[PBEsol] GaBiS₃ [R3c, #161], under 0.5 GPa: a = 6.679 Å, cell parameter along the c axis = 16.82 Å, density = 5.749 g cm⁻³
[PBE] Ni6BSi2 [P-62m]: a = 6.131 Å, cell parameter along the c axis = 2.858 Å, density = 7.482 g cm⁻³, mean nearest-neighbour (NN) spacing = 2.237 Å; vs expt.: a = 6.105, c = 2.895 Å (Fe2P type)
[PET-MAD-S 1.6 (machine-learned potential)] orthorhombic tridymite (SiO2) [C2221], -2% biaxial strain in the (001) plane: strain energy Es = 3.245 meV/atom, avg. in-plane stress (+ = tension) = -1.583 GPa
[PBEsol] AlGaO₃ [R3̄, #148], under 3 GPa: volume = 9.0 Å3/atom
[LDA] spinel dicobalt titanate [Fd3̄m, #227]: total magnetic moment per atom = 0.29 μB per atom
[RPBE] PtZrS₂Te₂, 2D sheet (remark: doubtful): conduction band minimum below the vacuum level = 4.40 eV
[PBE] ordered W₀.₅Mo₀.₅Si₂ [P2, #3], under biaxial strain of +1.6% in the (010) plane: calculated bandgap = 0.00 eV
[PBE] A7 elemental antimony: density = 6.361 g cm⁻³, mean nearest-neighbour (NN) spacing = 2.954 Å, a = 4.377 Å, cell parameter along the c axis = 11.49 Å, mean distance d_avg of the 3 nearest atoms from the Sb site = 2.954 Å; vs expt.: density = 6.691 g/cm³ (trigonal, single crystal, 298 K), a = 4.308, c = 11.274 Å
[SevenNet-0 (machine-learned potential)] MoWTaN₃ [R3, #146]: c44 = 63.28 GPa, Poisson's ratio from the Hill-averaged bulk and shear moduli = 0.366, vL (polycrystal) = 5.824 km/s, polycrystalline transverse sound velocity = 2.681 km/s, elastic-constant Debye temperature TD = 408.4 K
[PBE] rutile-type ruthenia, under biaxial strain of -2.4% in the (001) plane: mean density of states in a window of roughly ±0.2 eV centred on EF = 0.515 states/eV per atom
[r²SCAN] ordered Ge₀.₃Si₀.₇ [Cm, #8]: hole conductivity effective mass (directional harmonic mean) = 0.179 m_0
[PBE] titanium monoboride [Pnma, #62]: volume = 10.7 Å3/atom; vs expt.: volume = 10.67 Å³/atom (diffraction)